{"compound": "cubic ordered Sn0.375Si0.125Ge0.5", "space_group": "P-43m, #215", "method": "PBEsol", "volume [Å³ per atom]": 26.5}
{"compound": "zincblende ScN", "space_group": "F-43m, #216", "method": "LDA", "volume [Å³ per atom]": 13.9, "experiment": "ScN (Fm-3m): volume = 10.94 Å³/atom (diffraction)"}
{"compound": "orthorhombic Y2AlInN4", "space_group": "Pmm2, #25", "method": "r²SCAN", "volume [Å³ per atom]": 12.7}
{"compound": "high-temperature tetragonal NbPO5", "method": "SevenNet-0+D3(BJ) (machine-learned potential)", "volume [Å³ per atom]": 12.4, "experiment": "NbPO5 (P4/n): volume = 11.97 Å³/atom (diffraction)"}
{"compound": "tetragonal LaNi2Ge2", "space_group": "I4/mmm, #139", "method": "PET-OMat-S (machine-learned potential)", "volume [Å³ per atom]": 17.5}
{"compound": "triclinic SbI3Cl2F6", "space_group": "P-1, #2", "method": "PBE+D3(BJ)", "volume [Å³ per atom]": 25.5}
{"compound": "tetragonal CoTa2O6", "space_group": "P42/mnm, #136", "method": "r²SCAN", "volume [Å³ per atom]": 11.4, "experiment": "volume = 11.43 Å³/atom (diffraction)"}
{"compound": "rhombohedral LiCdO2", "space_group": "R-3m, #166", "method": "PBEsol", "volume [Å³ per atom]": 10.8}
{"compound": "TiMo", "space_group": "Cmmm", "method": "EAM (force field)", "remark": "doubtful: it relaxed to a cell whose proportions differ from the given one's by over 8%", "volume [Å³ per atom]": 16.5}
{"compound": "orthorhombic ordered W0.5Mo0.5Se2", "space_group": "Pmma, #51", "method": "PBE+D3(BJ)", "volume [Å³ per atom]": 19.8}
{"compound": "orthorhombic ZrNiSi2", "space_group": "Pmn21, #31", "method": "MACE-MPA-0 (machine-learned potential)", "volume [Å³ per atom]": 14.3}
{"compound": "tetragonal TiSiO4", "space_group": "I41md, #109", "method": "MACE-MPA-0+D3(BJ) (machine-learned potential)", "volume [Å³ per atom]": 9.2}
{"compound": "tetragonal Cs2LiGaCl6", "space_group": "P4/mmm, #123", "method": "PET-OMat-S (machine-learned potential)", "volume [Å³ per atom]": 28.6}
{"compound": "tetragonal ordered Al0.75Ga0.25Se", "space_group": "I-42m, #121", "method": "r²SCAN", "volume [Å³ per atom]": 23.8}
{"compound": "hexagonal Na3Sb", "method": "MACE-MPA-0 (machine-learned potential)", "volume [Å³ per atom]": 29.3, "experiment": "volume = 29.48 Å³/atom (diffraction)"}
{"compound": "monoclinic AlGa3N2P2", "space_group": "Pm, #6", "method": "MACE-MPA-0 (machine-learned potential)", "volume [Å³ per atom]": 15.5}
{"compound": "TaZrTe2S2", "space_group": "P2/m", "method": "PBE+D3(BJ)", "volume [Å³ per atom]": 23.5}
{"compound": "ferroelectric LiTaO3", "method": "PBE", "volume [Å³ per atom]": 10.8, "experiment": "volume = 10.57 Å³/atom (293 K, diffraction)"}
{"compound": "monoclinic HfSnS4", "space_group": "C2/m, #12", "method": "PBE+D3(BJ)", "volume [Å³ per atom]": 22.3}
{"compound": "tetragonal AlCu", "space_group": "P4/mmm, #123", "method": "PBEsol", "volume [Å³ per atom]": 13.0, "experiment": "AlCu (C2/m): volume = 14.03 Å³/atom (diffraction)"}
{"compound": "monoclinic Bi3SbSe3Te3", "space_group": "Cm, #8", "method": "PBE+D3", "volume [Å³ per atom]": 31.7}
{"compound": "monoclinic InGaSeTe", "space_group": "Pm, #6", "method": "LDA", "volume [Å³ per atom]": 28.7}
{"compound": "Ga4AsP3", "space_group": "P-43m", "method": "GFN1-xTB (tight binding)", "volume [Å³ per atom]": 22.8}
{"compound": "rhombohedral ordered In0.5Ga0.5Bi", "space_group": "R-3m, #166", "method": "WC", "volume [Å³ per atom]": 28.2}